trigonal In6N5P [P3m1] by PBEsol → a-axis lattice constant 3.612 Å, unit-cell edge length c 17.91 Å
tetragonal ThRhSi3 [I4mm] by r2SCAN → a-axis lattice constant 4.261 Å, unit-cell edge length c 9.667 Å
BaSi2, (11-20) film, about 10 Å thick, with Y for the outermost Ba by PBEsol → computed band-gap energy 0.00 eV
monoclinic HfSnS3Se [Cm], sheet, 1-layer-thick film by rev-vdW-DF2 → cleavage energy 0.35 J m⁻²
zinc-blende InP [F-43m], (110) surface, 22.9 Å film by PBE → ionisation energy 5.16 eV [measured: ionisation energy = 5.85 eV ((110) face, photoemission)]
GaP by PBE+D3 → vL (polycrystal) 5.991 km/s, polycrystalline shear wave velocity 3.526 km/s, Debye characteristic temperature from elastic data 423.9 K [measured: longitudinal speed of sound = 6.33 km/s, transverse speed of sound = 3.75 km/s, Debye temperature = 456 K (zincblende)]
cubic ZnS(110) surface, thickness t = 5.7 Å by PBEsol → surface energy per unit area 0.57 J m⁻²
tetragonal YScN2 [P4/mmm] by r2SCAN → harmonic mean of the directional hole effective masses 0.360 m0
orthorhombic InGa2P3(010) surface [Imm2], thickness t = 17.7 Å by revPBE → E_vac − E_CBM 4.28 eV
orthorhombic In2GaP3(010) surface [Imm2], thickness t = 6.1 Å by r2SCAN → E_vac − E_CBM 4.32 eV
rhombohedral ordered In0.5GaAl0.5O3 [R3] by PBEsol → a-axis lattice constant 5.082 Å, unit-cell edge length c 13.46 Å
monoclinic HfZr5N6 [C2/m], C_N center (next to 6 Zr), with 16.7% carbon by r2SCAN → DOS near EF (about ±0.4 eV) 0.289 states/eV per atom
YScAlN3 [P3m1], (11-20) surface, 6.4 Å film by SevenNet-0 (machine-learned potential) → surface energy per unit area 1.49 J m⁻²
orthorhombic WReB(110) surface [Fmmm], thickness t = 4.0 Å by PBE → DOS near EF (about ±0.2 eV) 0.562 states/eV per atom
rhombohedral ordered In0.5Ga0.5S [R3m], sheet, number of layers: 2 by vdW-DF → electron band mass 0.21 m0
rhombohedral ScCl3 [R-3] by PBE+D3(BJ) → E_form -2.24 eV per atom [measured: formation enthalpy = -922 kJ/mol (298 K)]
CuIn2PS2 [I-4m2], (100) surface, 4.0 Å film by PBE (remark: doubtful: it includes the strain energy of another functional's geometry) → surface energy per unit area 0.35 J m⁻²
La2HfTiO7 [Imma] by PW91 → enthalpy of mixing ΔH_mix from the Fd-3m end members La2Ti2O7 and La2Hf2O7 3.131 meV/atom
Na3VO4 [I-42m], neutral V vacancy, 32-atom cell, from the pure elements by PBEsol → formation energy E_f 12.95 eV
wolframite-type MnWO4(001) surface, thickness t = 5.0 Å by r2SCAN → net magnetic moment μ 0.83 μB/atom
tetragonal CuAl(110) surface [P4/mmm], thickness t = 6.2 Å by PBE → DOS near EF (about ±0.2 eV) 0.417 states/eV per atom
trigonal In2GaSb3 [P3m1], V_Sb^0 center (next to 1 Ga and 3 In), calculated in a cell of 24 atoms by PBEsol → DOS near EF (about ±0.4 eV) 0.165 states/eV per atom
tetragonal Zr2Ga(101) surface [I4/mcm], thickness t = 10.5 Å by MACE-MPA-0 (machine-learned potential) → surface energy per unit area 1.63 J m⁻²
AlW2 [Fmmm], (001) surface, 13.1 Å film by PBEsol → workfunction 5.63 eV
monoclinic Ni2Cu2Al3(001) surface [C2/m], thickness t = 11.7 Å by PBE → average nearest-neighbor distance 2.444 Å, z_max − z_min of the slab's atomic positions 10.26 Å, shortest interatomic distance d_min 2.323 Å
GeSi3O8 [C2] by r2SCAN → a-axis lattice constant 7.053 Å, cell length b 7.044 Å, unit-cell edge length c 6.922 Å
hexagonal perovskite RbNiCl3 by PBEsol → largest local magnetic moment (spin contribution) 1.432 μB [measured: ordered moment = 1.5 μB (hexagonal, for Ni, 4.2 K)]
orthorhombic SiO2 [Ima2], V_O^0 center (site 3 of 3), in the oxygen-rich limit, using a cell of 36 atoms by PBEsol → formation energy E_f 5.35 eV
ordered BiSbSe0.5S0.5Te2, sheet by PBE+D3(BJ) → harmonic mean of the directional hole effective masses 0.474 m0
GaBi [P4/nmm] by LDA → mean atomic volume 25.8 A^3/atom
KGaF4 [I-4m2], Zn substituting for Ga, 1 in 5 by PET-OMat-S+D3(BJ) (machine-learned potential) → energy of substitution 3.81 eV
IrSn2 [Fm-3m] by LDA (remark: doubtful: it includes the strain energy of another functional's geometry) → E_form -0.21 eV per atom